First-principles data

Within rVV10, UB4 in P4/mbm is found to have a lattice constant a of 7.061 Å and a lattice constant c of 3.986 Å. Experimentally, it has a = 7.075, c = 3.979 Å (UB4 type, X-ray diffraction). minium (Pb₃O₄) was studied in PBE, where its lattice constant a equals 9.049 Å and its lattice constant c equals 6.784 Å. When it is measured, a = 8.815, c = 6.565 Å (minium). Within OFR2, orthorhombic SnSe in Pnma is found to have a lattice constant a of 11.438 Å, a lattice constant b of 4.112 Å and a lattice constant c of 4.510 Å. In the lab, it shows a = 11.497, b = 4.151, c = 4.452 Å (powder XRD, on the paper's own axes). orthorhombic OsB₂ was studied in r2SCAN0, where its lattice constant a equals 2.849 Å, its lattice constant b equals 4.662 Å and its lattice constant c equals 4.062 Å. In the lab, it shows a = 4.686, b = 2.873, c = 4.078 Å (orthorhombic OsB2 type, 300 K, Pmmn setting, powder XRD, on the paper's own axes). Within MS2, mohite (SnCu₂S₃) is found to have a lattice constant a of 6.663 Å, a lattice constant b of 11.537 Å, a lattice constant c of 6.692 Å and a cell angle β of 109.72 degrees. In experiments on it, a = 6.66, b = 11.54, c = 6.66 Å (powder, XRD, on the paper's own axes). ZrCuRbS₃ in Cmcm was studied in optB86b-vdW, where its lattice constant a equals 3.746 Å, its lattice constant b equals 14.536 Å and its lattice constant c equals 9.774 Å. In experiments on ZrCuRbS3 (Cmcm), a = 3.76 Å (single crystal, 293 K, single-crystal X-ray diffraction, on the paper's own axes). α-Mo₃Bi₂O₁₂ was studied in r²SCAN, where its lattice constant a equals 7.709 Å, its lattice constant b equals 11.463 Å, its lattice constant c equals 11.951 Å and its cell angle β equals 114.61 degrees. Within revPBE, AgSbO3 in Fd-3m is found to have a lattice constant a of 10.511 Å. Experiment gives it a = 10.32 Å (pyrochlore type, X-ray powder diffraction). Within revTPSS, CsCl-type CsI in Pm3̄m is found to have a lattice constant a of 4.613 Å. Experiment gives CsI (Pm-3m) a = 4.562 Å (CsCl structure, x-ray diffraction). GaCl₃ in C2/m was studied in LDA, where its lattice constant a equals 11.783 Å, its lattice constant b equals 6.525 Å, its lattice constant c equals 6.750 Å and its cell angle β equals 125.87 degrees. Within revPBE, strontium hexaferrite (Fe₁₂SrO₁₉) is found to have a lattice constant a of 5.914 Å and a lattice constant c of 23.364 Å. When it is measured, a = 5.864, c = 23.03 Å (magnetoplumbite (M-type), 298 K). Within r²SCAN, K3Ta2AsS11 in Cc is found to have a lattice constant a of 14.447 Å, a lattice constant b of 12.693 Å, a lattice constant c of 9.616 Å and a cell angle β of 99.75 degrees. cubic ZrN was studied in BEEF-vdW, where its lattice constant a equals 4.603 Å. Experiment gives it a = 4.578 Å. D8₈ Mn₅Si₃ was studied in revPBE, where its lattice constant a equals 6.947 Å and its lattice constant c equals 4.827 Å. When it is measured, a = 6.912, c = 4.81 Å (hexagonal). RuO2 in P42/mnm was studied in r²SCAN, where its lattice constant a equals 4.500 Å. In the lab, it shows a = 4.497, c = 3.105 Å (rutile). Within r2SCAN+D3, CuSe₃Br in Pmna is found to have a lattice constant a of 14.332 Å, a lattice constant b of 4.587 Å and a lattice constant c of 7.597 Å. As measured, it has a = 14.363, b = 4.488, c = 7.696 Å (diffraction, on the paper's own axes). Within r²SCAN, Cu₃SbSe₄ in I4̄2m is found to have a lattice constant a of 5.660 Å and a lattice constant c of 11.280 Å. Experiment gives it a = 5.654 Å. Within AM05, EuCd2P2 in P-3m1 is found to have a lattice constant a of 4.285 Å and a lattice constant c of 6.917 Å. Experimentally, it has a = 4.325, c = 7.177 Å (trigonal CaAl2Si2-type, 298 K, XRD). Within r²SCAN, wurtzite MgTe is found to have a lattice constant a of 4.578 Å and a lattice constant c of 7.453 Å. Experimentally, it has a = 4.529, c = 7.345 Å (wurtzite). CsCl-type AlPd was studied in optB86b-vdW, where its lattice constant a equals 3.059 Å. As measured, AlPd (Pm-3m) has a = 3.036 Å (CsCl type, high-temperature form). tetragonal spinel LiZnNbO4 in P4322 was studied in RPBE, where its lattice constant a equals 6.203 Å and its lattice constant c equals 8.567 Å. In the lab, it shows a = 6.082, c = 8.382 Å (293 K, diffraction). ottemannite Sn₂S₃ was studied in PBEsol, where its lattice constant a equals 8.798 Å, its lattice constant b equals 3.769 Å and its lattice constant c equals 13.819 Å. In experiments on it, a = 8.878, b = 3.751, c = 14.02 Å (diffraction, on the paper's own axes). CdTmCsTe₃ in Cmcm was studied in LAK, where its lattice constant a equals 4.573 Å, its lattice constant b equals 17.178 Å and its lattice constant c equals 11.978 Å. When CdTmCsTe3 (Cmcm) is measured, a = 4.457, b = 16.824, c = 11.696 Å (293 K, diffraction, on the paper's own axes). full-Heusler SnHfRu₂ was studied in LDA, where its lattice constant a equals 6.324 Å.